Computed values

At the LDA level, ordered Ge₀.₂₅Si₀.₇₅ [R3m] (-1.6% biaxial strain in the (0001) plane) shows a volume of 20.0 Å³/atom. According to PET-OMat-S (machine-learned potential), hexagonal Na3Sb [P63/mmc] has a volume of 29.9 Å³/atom. When it is measured, the volume is 29.48 Å³/atom (diffraction). At the GGA-PBEsol level, ordered Sc₀.₈₇₅Ga₀.₁₂₅N [I4/mmm] shows a volume of 11.0 Å³/atom. At the MACE-MPA-0 (machine-learned potential) level, Pt₂PdSn [P4/mmm] shows a volume of 16.7 Å³/atom. At the LDA level, ordered In₀.₂₅Al₀.₂₅Ga₀.₅Sb [Amm2] shows a volume of 29.1 Å³/atom. According to AM05, Y3Te2Se [P-3m1] has a volume of 26.4 Å³/atom. At the r2SCAN+D3(BJ) level, Hg3Sb2I2 [P-1] shows a volume of 35.7 Å³/atom. According to r2SCAN+rVV10, Nb10FeRe [I4/mmm] has a volume of 17.0 Å³/atom. According to HSE06+D3(BJ), ZnBiI [Cmcm] has a volume of 34.1 Å³/atom. According to GGA-PBEsol, LaMoN₃ [Ama2] has a volume of 15.9 Å³/atom. According to GGA-PBEsol, Ge4Se3Te [Cmmm] has a volume of 22.5 Å³/atom. At the LDA level, Ba₂Fe₂Rh₂BiAs₃ [C2] shows a volume of 20.8 Å³/atom. At the GGA-PBEsol level, ordered Sr₀.₇₅Ca₀.₂₅S [Cmmm] shows a volume of 25.5 Å³/atom. At the r²SCAN level, Sn5C4Ge [I-4m2] shows a volume of 18.2 Å³/atom. At the SevenNet-l3i5 (machine-learned potential) level, HfZr2PbO8 [I-42m] (at 10 GPa) shows a volume of 11.3 Å³/atom. At the BEEF-vdW level, ordered MgAuAl₀.₅Ga₀.₅ [P4̄m2] shows a volume of 20.9 Å³/atom. At the rev-vdW-DF2 level, AlSI [C2/m] shows a volume of 29.5 Å³/atom. According to PET-OMat-S (machine-learned potential), SiWCN [P3m1] has a volume of 11.1 Å³/atom. According to PET-OMAD-S+D3(BJ) (machine-learned potential), YHBrI [P6₃mc] (-2% uniaxial strain along [0001]) has a volume of 21.8 Å³/atom. According to GGA-PBEsol, iron monoboride (FeB) [P6̄m2] has a volume of 7.9 Å³/atom. Measurements on FeB (Pnma) find a volume of 8.23 Å³/atom (300 K, diffraction). At the GGA-PBEsol level, Y2Mn2CoRuGe4 [C222] shows a volume of 16.3 Å³/atom. According to r2SCAN+D4, ordered Mg₀.₂₅Cd₀.₅Hg₀.₂₅S₀.₅Se₀.₅ [Pm] has a volume of 26.2 Å³/atom. At the LDA level, MgHg₅Se₄Te₂ [P3m1] (-1% biaxial strain in the (0001) plane) shows a volume of 29.3 Å³/atom. According to SevenNet-0 (machine-learned potential), Hf₆PtAl₂ [P6̄2m] (-1% biaxial strain in the (11-20) plane) has a volume of 20.3 Å³/atom.